Simulation summary

Task: estimate the r²SCAN result for w-boron nitride (P6₃mc, no. 186).
Answer: formation energy -1.3 eV/atom
Experimentally, it has a formation enthalpy of -263.2 kJ/mol (powder, 298.15 K, fluorine bomb calorimetry).

Q: What does r²SCAN+rVV10 give for barium antimonide (BaSb₈) (P4/mmm, no. 123)?
A: The formation energy is -0.2 eV/atom.

Q: What does r²SCAN give for NbOsSb (F-43m)?
A: The formation energy is -0.4 eV/atom.

Task: estimate the r²SCAN+rVV10 result for rubidium barium indium iodide (RbBaInI₄) (Cc, no. 9).
Answer: formation energy -1.5 eV/atom

Q: What does r²SCAN give for actinium nickel germanide (AcNi₄Ge) (P6̄m2, no. 187)?
A: The formation energy is -0.3 eV/atom.

Task: estimate the r²SCAN+rVV10 result for InGaS3 (R3m).
Answer: formation energy -0.7 eV/atom

Q: What does HSE06 give for GaSiS (P-3m1)?
A: The formation energy is -0.5 eV/atom.

Q: What does r²SCAN give for F11 Rb1 Sb2 (P1̄, no. 2)?
A: The formation energy is -2.6 eV/atom.

Task: estimate the PBE result for potassium indium telluride (KInTe₂) (I4/mcm, no. 140).
Answer: formation energy -0.7 eV/atom

Task: estimate the r²SCAN result for SrPa2Pt3P3 (P-6m2).
Answer: formation energy -1.3 eV/atom

Task: estimate the r²SCAN+rVV10 result for niobium dioxide fluoride (P6̄m2, no. 187).
Answer: formation energy -3.1 eV/atom

Q: What does r²SCAN give for TaHgPbBi intermetallic (P4/nmm, no. 129)?
A: The formation energy is 0.1 eV/atom.

Task: estimate the r²SCAN result for Mg3CuAl3Si2 (P3m1).
Answer: formation energy -0.1 eV/atom

Task: estimate the r²SCAN result for orthorhombic lutetium molybdate.
Answer: formation energy -2.7 eV/atom

Q: What does r²SCAN give for Ac1 O4 P1 (Cmcm, no. 63)?
A: The formation energy is -3.3 eV/atom.

Task: estimate the r²SCAN+rVV10 result for Br3 O1 Y1 (P2₁, no. 4).
Answer: formation energy -1.9 eV/atom